DFT results

| crystal | space group | case | functional | result | observed |
|---|---|---|---|---|---|
| tetragonal KNiF₂Cl₂ | No. 123 | - | r2SCAN | near-Fermi-level density of states (DOS, window half-width ≈ 0.2 eV) 0.213 states/eV per atom | - |
| cubic Sr₂AgAs | No. 225 | - | PBEsol | Voigt–Reuss–Hill shear modulus 27.73 GPa; Young's modulus (Voigt–Reuss–Hill average) 68.33 GPa; C11 89.79 GPa; C12 18.84 GPa; C44 23.51 GPa; Voigt-Reuss-Hill Poisson ratio ν_VRH 0.232 | - |
| θ-MnN | I4/mmm | +3% uniaxial strain along [110] | r2SCAN | near-Fermi-level density of states (DOS, window half-width ≈ 0.4 eV) 0.298 states/eV per atom; highest Gamma-point phonon wavenumber of the calculated cell 563.9 cm-1; max. atomic spin moment m_s 3.465 μB; uniaxial stress σ (positive in tension) 5.940 GPa | unstrained MnN (theta-MnN, tetragonally distorted NaCl type, I4/mmm): ordered moment = 3.3 μB (for Mn, 300 K, neutron powder diffraction) |
| rhombohedral Hg₃Zn₄Se₇ | No. 146 | - | GAM | E_f -0.33 eV atom⁻¹ | - |